| crystal | symmetry | lab value | functional | volume per atom [A^3/atom] |
|---|---|---|---|---|
| rock-salt rubidium iodide | Fm-3m | volume = 49.47 Å³/atom (diffraction) | r2SCAN | 50.7 |